Simulation summary

r2SCAN+rVV10 gives Au2HfAl (Fm-3m, no. 225) a cell parameter a of 6.550 Å. Experimentally, it has a = 6.55 Å (Cu2AlMn type, from two-phase alloy of this nominal composition, X-ray powder diffraction).
LAK gives anti-CdI2-type tantalum hemicarbide a cell parameter a of 3.129 Å and a lattice parameter c of 4.983 Å. As measured, it has a = 3.105, c = 4.944 Å (hcp).
HSE06+D3 gives CaO (calcium oxide) a cell parameter a of 4.738 Å. In experiments on it, a = 4.81 Å (powder, X-ray diffraction).
HSE06+D3 gives Co3S4 (tricobalt tetrasulfide) (Fd-3m, no. 227) a cell parameter a of 9.437 Å. Experiment gives it a = 9.42 Å (H1_1 (spinel type), diffraction).
r2SCAN0 gives Heusler Rh2CuSn (Fm-3m) a cell parameter a of 6.109 Å. In the lab, it shows a = 6.146 Å (L21 Heusler, powder, 298 K).
B3LYP gives CsCl-type LaAg (Pm-3m, no. 221) a cell parameter a of 3.897 Å. Experiment gives it a = 3.815 Å (295 K).
PBE gives C14 Laves phase TiCr2 a cell parameter a of 4.882 Å and a lattice parameter c of 7.827 Å. Measurements on it find a = 4.932 Å (hexagonal).
B3LYP predicts that M'-type yttrium tantalate has a cell parameter a of 5.141 Å, a b-axis lattice constant of 5.596 Å, a lattice parameter c of 5.326 Å and an angle β between lattice vectors a and c of 95.90 degrees. Measurements on YTaO4 (P2/c) find a = 5.11, c = 5.292 Å (XRD, on the paper's own axes).
PBE0 predicts that InAs (indium arsenide) has a cell parameter a of 6.101 Å. In experiments on it, a = 6.04 Å (zincblende, 293 K).
r2SCAN+U predicts that YIG (YIG) has a cell parameter a of 12.394 Å. In experiments on Y3Fe5O12 (Ia-3d), a = 12.376 Å (garnet, 0 K).
optB86b-vdW gives Ruddlesden-Popper Ba2ZrS4 a cell parameter a of 4.947 Å and a lattice parameter c of 15.711 Å. When it is measured, a = 4.854, c = 15.911 Å (single crystal, 100 K, single-crystal X-ray diffraction).
PBE+U predicts that β-Bi2Mo2O9 has a cell parameter a of 12.036 Å, a b-axis lattice constant of 10.994 Å, a lattice parameter c of 17.093 Å and an angle β between lattice vectors a and c of 134.50 degrees.
vdW-DF2 gives BiMn2O5 (Pbam) a cell parameter a of 7.747 Å, a b-axis lattice constant of 8.753 Å and a lattice parameter c of 5.878 Å. When BiMn2O5 (Pbam) is measured, a = 7.54, b = 8.534, c = 5.766 Å (diffraction, on the paper's own axes).
vdW-DF3-opt2 gives spinel sodium tungstate a cell parameter a of 9.108 Å. In experiments on it, a = 9.122 Å (cubic spinel, ceramic, 300 K, powder XRD).
optB86b-vdW gives bismuthinite (bismuth sulfide) (Pnma, no. 62) a cell parameter a of 11.274 Å, a b-axis lattice constant of 3.998 Å and a lattice parameter c of 11.052 Å. In experiments on it, a = 11.322 Å (powder X-ray diffraction, on the paper's own axes).
MS2 gives AlBr3 (aluminum bromide) (P21/c, no. 14) (remark: it relaxed far from the starting structure) a cell parameter a of 7.468 Å, a b-axis lattice constant of 10.219 Å, a lattice parameter c of 8.735 Å and an angle β between lattice vectors a and c of 94.51 degrees.
PBEsol predicts that Be3Al2Si6O18 (beryllium aluminum silicate) (P6/mcc, no. 192) has a cell parameter a of 9.239 Å and a lattice parameter c of 9.244 Å. In experiments on it, a = 9.21, c = 9.2 Å (beryl).
BLYP gives URu2Si2 (I4/mmm) a cell parameter a of 4.233 Å and a lattice parameter c of 9.699 Å. Experiment gives it a = 4.124, c = 9.582 Å (diffraction).
B3LYP gives NiCr2O4 (nickel chromite) (Fd-3m, no. 227) a cell parameter a of 8.386 Å. When it is measured, a = 8.318 Å (cubic, X-ray diffraction).
r2SCAN+rVV10 gives alpha-thorium dicarbide (C2/c, no. 15) a cell parameter a of 6.711 Å, a b-axis lattice constant of 4.243 Å, a lattice parameter c of 6.725 Å and an angle β between lattice vectors a and c of 103.67 degrees. As measured, ThC2 (C2/c) has a = 6.691, b = 4.231, c = 6.744 Å (monoclinic C2/c, powder, on the paper's own axes).
BEEF-vdW predicts that fayalite (iron orthosilicate) has a cell parameter a of 10.623 Å, a b-axis lattice constant of 6.059 Å and a lattice parameter c of 4.911 Å. In experiments on it, a = 10.479, b = 6.087, c = 4.819 Å (quoted from Fujino et al., on the paper's own axes).
r2SCAN predicts that LiSrAl3N4 (strontium lithium nitridoaluminate) (P-1, no. 2) has a cell parameter a of 5.837 Å, a lattice parameter c of 9.913 Å, an angle between the b and c axes of 83.69 degrees, an angle β between lattice vectors a and c of 76.84 degrees and an angle between the a and b axes of 79.61 degrees.
LAK predicts that fcc calcium has a cell parameter a of 5.564 Å. Experimentally, it has a = 5.582 Å (293 K).
PBE predicts that rutile magnesium fluoride (P42/mnm, no. 136) has a cell parameter a of 4.701 Å and a lattice parameter c of 3.095 Å. Measurements on MgF2 (P42/mnm) find a = 4.623, c = 3.052 Å (tetragonal, 298 K).
vdW-DF3-opt2 gives CuAl2-type diiron boride a cell parameter a of 5.016 Å and a lattice parameter c of 4.196 Å. When Fe2B (I4/mcm) is measured, a = 5.109 Å (tetragonal).
vdW-DF2 gives beta-lead dioxide (P42/mnm, no. 136) a cell parameter a of 5.176 Å and a lattice parameter c of 3.552 Å. Experimentally, it has a = 4.946, c = 3.379 Å (rutile).
PBE+D3 predicts that GaMo4S8 (F-43m) has a cell parameter a of 9.679 Å. When it is measured, a = 9.73 Å (single crystal, X-ray diffraction).
r2SCAN+D4 predicts that Na2CdGe2Se6 (Cc) has a cell parameter a of 7.588 Å, a b-axis lattice constant of 13.242 Å, a lattice parameter c of 12.168 Å and an angle β between lattice vectors a and c of 98.50 degrees.
optB86b-vdW predicts that stannite Cu2ZnGeSe4 (I-42m) has a cell parameter a of 5.611 Å and a lattice parameter c of 11.238 Å. Experimentally, it has a = 5.611, c = 11.051 Å (295 K, X-ray powder diffraction).
PBEsol predicts that GdAl2 (Fd-3m) has a cell parameter a of 7.831 Å. When it is measured, a = 7.9 Å (powder).
PBE0 gives TlGaTe2 (thallium gallium telluride) (I4/mcm, no. 140) a cell parameter a of 8.582 Å and a lattice parameter c of 6.888 Å. In experiments on TlGaTe2 (I4/mcm), a = 8.429 Å.
rev-vdW-DF2 gives Laves phase CsBi2 a cell parameter a of 9.709 Å. In the lab, it shows a = 9.746 Å (C15).